[r²SCAN+rVV10, harmonic] monazite-type calcium sulphate: r2SCAN-calculated lowest optical vibrational frequency at Γ (minus sign for imaginary modes) = 89 1/cm, frequency of the top phonon branch at Γ at the r2SCAN level, ignoring LO-TO splitting = 1227 1/cm, softest cell-doubling zone-boundary phonon in r2SCAN (imaginary frequencies given as negative) = 58 1/cm, softest unstable phonon frequency calculated with the r2SCAN functional (negative, or 0 if there is none) = 0 1/cm, max. phonon freq. (r2SCAN) = 1250 1/cm, ⟨ω_ph⟩ (r2SCAN) = 493 1/cm [observed: CaSO4 (Cmcm): highest zone-centre phonon = 1160 cm⁻¹ (Raman)]
[r²SCAN+rVV10, harmonic] vanadium(IV) sulfide (VS₂) [P6₃/mmc] (remark: relaxed again to a volume 9% larger than its try's): r2SCAN-calculated lowest optical vibrational frequency at Γ (minus sign for imaginary modes) = 31 1/cm, frequency of the top phonon branch at Γ at the r2SCAN level, ignoring LO-TO splitting = 446 1/cm, softest cell-doubling zone-boundary phonon in r2SCAN (imaginary frequencies given as negative) = 21 1/cm, softest unstable phonon frequency calculated with the r2SCAN functional (negative, or 0 if there is none) = 0 1/cm, max. phonon freq. (r2SCAN) = 446 1/cm, ⟨ω_ph⟩ (r2SCAN) = 275 1/cm [observed: VS2 (P-3m1): highest zone-centre phonon = 390 cm⁻¹ (powder, 5 K, far-infrared absorption in a CsI pellet)]
[harmonic phonons (r²SCAN, with PBEsol+U's Born charges)] SrFe₄O₇ [P312]: r2SCAN-calculated lowest optical vibrational frequency at Γ (minus sign for imaginary modes) = 60 1/cm, frequency of the top phonon branch at Γ at the r2SCAN level, ignoring LO-TO splitting = 813 1/cm, softest cell-doubling zone-boundary phonon in r2SCAN (imaginary frequencies given as negative) = -32 1/cm, softest unstable phonon frequency calculated with the r2SCAN functional (negative, or 0 if there is none) = -32 1/cm, max. phonon freq. (r2SCAN) = 847 1/cm
[r²SCAN, harmonic] YSiH [Cmcm]: r2SCAN-calculated lowest optical vibrational frequency at Γ (minus sign for imaginary modes) = 140 1/cm, frequency of the top phonon branch at Γ at the r2SCAN level, ignoring LO-TO splitting = 909 1/cm, softest cell-doubling zone-boundary phonon in r2SCAN (imaginary frequencies given as negative) = 98 1/cm, softest unstable phonon frequency calculated with the r2SCAN functional (negative, or 0 if there is none) = 0 1/cm, max. phonon freq. (r2SCAN) = 977 1/cm, ⟨ω_ph⟩ (r2SCAN) = 450 1/cm
[r²SCAN+rVV10, harmonic] Ga₆W₁₁Te₆S₂₂ [P-6]: r2SCAN-calculated lowest optical vibrational frequency at Γ (minus sign for imaginary modes) = -1 1/cm, frequency of the top phonon branch at Γ at the r2SCAN level, ignoring LO-TO splitting = 445 1/cm, softest cell-doubling zone-boundary phonon in r2SCAN (imaginary frequencies given as negative) = -1 1/cm, max. phonon freq. (r2SCAN) = 445 1/cm
[r²SCAN+rVV10, harmonic] CdGa₂GeAs₄ [I-42m]: r2SCAN-calculated lowest optical vibrational frequency at Γ (minus sign for imaginary modes) = 60 1/cm, frequency of the top phonon branch at Γ at the r2SCAN level, ignoring LO-TO splitting = 274 1/cm, softest cell-doubling zone-boundary phonon in r2SCAN (imaginary frequencies given as negative) = 48 1/cm, softest unstable phonon frequency calculated with the r2SCAN functional (negative, or 0 if there is none) = 0 1/cm, max. phonon freq. (r2SCAN) = 282 1/cm, ⟨ω_ph⟩ (r2SCAN) = 171 1/cm
[r²SCAN+rVV10, harmonic] tripotassium vanadate (K₃VO₄) [P2₁3]: r2SCAN-calculated lowest optical vibrational frequency at Γ (minus sign for imaginary modes) = -56 1/cm, frequency of the top phonon branch at Γ at the r2SCAN level, ignoring LO-TO splitting = 883 1/cm, softest cell-doubling zone-boundary phonon in r2SCAN (imaginary frequencies given as negative) = -53 1/cm, softest unstable phonon frequency calculated with the r2SCAN functional (negative, or 0 if there is none) = -56 1/cm, max. phonon freq. (r2SCAN) = 905 1/cm
[harmonic phonons (r²SCAN, with PBEsol+U's Born charges)] CuVF₅ [C2/c]: r2SCAN-calculated lowest optical vibrational frequency at Γ (minus sign for imaginary modes) = 52 1/cm, frequency of the top phonon branch at Γ at the r2SCAN level, ignoring LO-TO splitting = 576 1/cm, softest cell-doubling zone-boundary phonon in r2SCAN (imaginary frequencies given as negative) = 29 1/cm, softest unstable phonon frequency calculated with the r2SCAN functional (negative, or 0 if there is none) = 0 1/cm, max. phonon freq. (r2SCAN) = 624 1/cm, ⟨ω_ph⟩ (r2SCAN) = 289 1/cm
[r²SCAN, harmonic] Ta3Ru2 [R-3m]: r2SCAN-calculated lowest optical vibrational frequency at Γ (minus sign for imaginary modes) = 81 1/cm, frequency of the top phonon branch at Γ at the r2SCAN level, ignoring LO-TO splitting = 207 1/cm, softest cell-doubling zone-boundary phonon in r2SCAN (imaginary frequencies given as negative) = 43 1/cm, softest unstable phonon frequency calculated with the r2SCAN functional (negative, or 0 if there is none) = 0 1/cm, max. phonon freq. (r2SCAN) = 212 1/cm, ⟨ω_ph⟩ (r2SCAN) = 146 1/cm
[harmonic phonons (r²SCAN, with PBEsol+U's Born charges)] Sn₇Ir₃O₂₀ [Cmmm]: r2SCAN-calculated lowest optical vibrational frequency at Γ (minus sign for imaginary modes) = 63 1/cm, frequency of the top phonon branch at Γ at the r2SCAN level, ignoring LO-TO splitting = 768 1/cm, softest cell-doubling zone-boundary phonon in r2SCAN (imaginary frequencies given as negative) = 32 1/cm, softest unstable phonon frequency calculated with the r2SCAN functional (negative, or 0 if there is none) = 0 1/cm, max. phonon freq. (r2SCAN) = 770 1/cm, ⟨ω_ph⟩ (r2SCAN) = 387 1/cm
[r²SCAN, harmonic] carbon dioxide-V: r2SCAN-calculated lowest optical vibrational frequency at Γ (minus sign for imaginary modes) = 359 1/cm, frequency of the top phonon branch at Γ at the r2SCAN level, ignoring LO-TO splitting = 1111 1/cm, softest cell-doubling zone-boundary phonon in r2SCAN (imaginary frequencies given as negative) = 175 1/cm, softest unstable phonon frequency calculated with the r2SCAN functional (negative, or 0 if there is none) = 0 1/cm, max. phonon freq. (r2SCAN) = 1279 1/cm, ⟨ω_ph⟩ (r2SCAN) = 739 1/cm [observed: CO2 (alpha-CO2 (cubic), Pa-3): highest zone-centre phonon = 2344 cm⁻¹ (film, 65 K, infrared transmission spectroscopy)]
[r²SCAN, harmonic] Ca3Ni8ScO16 [Pm]: r2SCAN-calculated lowest optical vibrational frequency at Γ (minus sign for imaginary modes) = 85 1/cm, frequency of the top phonon branch at Γ at the r2SCAN level, ignoring LO-TO splitting = 611 1/cm, softest cell-doubling zone-boundary phonon in r2SCAN (imaginary frequencies given as negative) = -89 1/cm, softest unstable phonon frequency calculated with the r2SCAN functional (negative, or 0 if there is none) = -164 1/cm, max. phonon freq. (r2SCAN) = 611 1/cm
[r²SCAN, harmonic] Ba₄P₂O [Cmce], element: Ba: r2SCAN-calculated lowest optical vibrational frequency at Γ (minus sign for imaginary modes) = -17 1/cm, frequency of the top phonon branch at Γ at the r2SCAN level, ignoring LO-TO splitting = 386 1/cm, softest cell-doubling zone-boundary phonon in r2SCAN (imaginary frequencies given as negative) = -20 1/cm, softest unstable phonon frequency calculated with the r2SCAN functional (negative, or 0 if there is none) = -20 1/cm, max. phonon freq. (r2SCAN) = 387 1/cm
[r²SCAN, harmonic] Ta₂WMo₃ [P4mm]: r2SCAN-calculated lowest optical vibrational frequency at Γ (minus sign for imaginary modes) = 87 1/cm, frequency of the top phonon branch at Γ at the r2SCAN level, ignoring LO-TO splitting = 276 1/cm, softest cell-doubling zone-boundary phonon in r2SCAN (imaginary frequencies given as negative) = 44 1/cm, softest unstable phonon frequency calculated with the r2SCAN functional (negative, or 0 if there is none) = 0 1/cm, max. phonon freq. (r2SCAN) = 276 1/cm, ⟨ω_ph⟩ (r2SCAN) = 182 1/cm
[r²SCAN, harmonic] Tl₄(TeO₃)₃ [R3]: r2SCAN-calculated lowest optical vibrational frequency at Γ (minus sign for imaginary modes) = 29 1/cm, frequency of the top phonon branch at Γ at the r2SCAN level, ignoring LO-TO splitting = 745 1/cm, softest cell-doubling zone-boundary phonon in r2SCAN (imaginary frequencies given as negative) = 12 1/cm, max. phonon freq. (r2SCAN) = 767 1/cm
[r²SCAN, harmonic] TaZn₅ [Cmmm], element: Zn: r2SCAN-calculated lowest optical vibrational frequency at Γ (minus sign for imaginary modes) = 113 1/cm, frequency of the top phonon branch at Γ at the r2SCAN level, ignoring LO-TO splitting = 216 1/cm, softest cell-doubling zone-boundary phonon in r2SCAN (imaginary frequencies given as negative) = 63 1/cm, softest unstable phonon frequency calculated with the r2SCAN functional (negative, or 0 if there is none) = 0 1/cm, max. phonon freq. (r2SCAN) = 229 1/cm, ⟨ω_ph⟩ (r2SCAN) = 144 1/cm
[r²SCAN, harmonic] lithium metaaluminate (LiAlO₂) [P-4m2], element: Li: r2SCAN-calculated lowest optical vibrational frequency at Γ (minus sign for imaginary modes) = 335 1/cm, frequency of the top phonon branch at Γ at the r2SCAN level, ignoring LO-TO splitting = 723 1/cm, softest cell-doubling zone-boundary phonon in r2SCAN (imaginary frequencies given as negative) = 143 1/cm, softest unstable phonon frequency calculated with the r2SCAN functional (negative, or 0 if there is none) = 0 1/cm, max. phonon freq. (r2SCAN) = 909 1/cm, ⟨ω_ph⟩ (r2SCAN) = 483 1/cm
[r²SCAN+rVV10, harmonic] CsAg4GaSnAs4Se12 [I-4], element: Cs: r2SCAN-calculated lowest optical vibrational frequency at Γ (minus sign for imaginary modes) = -11 1/cm, frequency of the top phonon branch at Γ at the r2SCAN level, ignoring LO-TO splitting = 287 1/cm, softest cell-doubling zone-boundary phonon in r2SCAN (imaginary frequencies given as negative) = -9 1/cm, softest unstable phonon frequency calculated with the r2SCAN functional (negative, or 0 if there is none) = -11 1/cm, max. phonon freq. (r2SCAN) = 293 1/cm
[r²SCAN, harmonic] Tb₂Al [P6₃/mmc]: r2SCAN-calculated lowest optical vibrational frequency at Γ (minus sign for imaginary modes) = 66 1/cm, frequency of the top phonon branch at Γ at the r2SCAN level, ignoring LO-TO splitting = 244 1/cm, softest cell-doubling zone-boundary phonon in r2SCAN (imaginary frequencies given as negative) = -34 1/cm, softest unstable phonon frequency calculated with the r2SCAN functional (negative, or 0 if there is none) = -34 1/cm, max. phonon freq. (r2SCAN) = 248 1/cm
[r²SCAN, harmonic] PtTaN₂ [P6₃/mmc]: r2SCAN-calculated lowest optical vibrational frequency at Γ (minus sign for imaginary modes) = 34 1/cm, frequency of the top phonon branch at Γ at the r2SCAN level, ignoring LO-TO splitting = 792 1/cm, softest cell-doubling zone-boundary phonon in r2SCAN (imaginary frequencies given as negative) = -111 1/cm, softest unstable phonon frequency calculated with the r2SCAN functional (negative, or 0 if there is none) = -121 1/cm, max. phonon freq. (r2SCAN) = 792 1/cm
[r²SCAN, harmonic] Be₂B₂O₅ [P2₁]: r2SCAN-calculated lowest optical vibrational frequency at Γ (minus sign for imaginary modes) = 258 1/cm, frequency of the top phonon branch at Γ at the r2SCAN level, ignoring LO-TO splitting = 1197 1/cm, softest cell-doubling zone-boundary phonon in r2SCAN (imaginary frequencies given as negative) = 140 1/cm, softest unstable phonon frequency calculated with the r2SCAN functional (negative, or 0 if there is none) = 0 1/cm, max. phonon freq. (r2SCAN) = 1300 1/cm, ⟨ω_ph⟩ (r2SCAN) = 685 1/cm
[r²SCAN+rVV10, harmonic] TmSbTe [P4/nmm], element: Te: r2SCAN-calculated lowest optical vibrational frequency at Γ (minus sign for imaginary modes) = 31 1/cm, frequency of the top phonon branch at Γ at the r2SCAN level, ignoring LO-TO splitting = 133 1/cm, softest cell-doubling zone-boundary phonon in r2SCAN (imaginary frequencies given as negative) = 23 1/cm, softest unstable phonon frequency calculated with the r2SCAN functional (negative, or 0 if there is none) = 0 1/cm, max. phonon freq. (r2SCAN) = 163 1/cm, ⟨ω_ph⟩ (r2SCAN) = 104 1/cm
[r²SCAN+rVV10, harmonic] V7SbO20 [P4/n]: r2SCAN-calculated lowest optical vibrational frequency at Γ (minus sign for imaginary modes) = 54 1/cm, frequency of the top phonon branch at Γ at the r2SCAN level, ignoring LO-TO splitting = 1047 1/cm, softest cell-doubling zone-boundary phonon in r2SCAN (imaginary frequencies given as negative) = 27 1/cm, softest unstable phonon frequency calculated with the r2SCAN functional (negative, or 0 if there is none) = 0 1/cm, max. phonon freq. (r2SCAN) = 1047 1/cm, ⟨ω_ph⟩ (r2SCAN) = 408 1/cm
[r²SCAN, harmonic] Li₂CuVSe₂S₂ [Cmm2]: r2SCAN-calculated lowest optical vibrational frequency at Γ (minus sign for imaginary modes) = 60 1/cm, frequency of the top phonon branch at Γ at the r2SCAN level, ignoring LO-TO splitting = 494 1/cm, softest cell-doubling zone-boundary phonon in r2SCAN (imaginary frequencies given as negative) = 19 1/cm, softest unstable phonon frequency calculated with the r2SCAN functional (negative, or 0 if there is none) = 0 1/cm, max. phonon freq. (r2SCAN) = 494 1/cm, ⟨ω_ph⟩ (r2SCAN) = 231 1/cm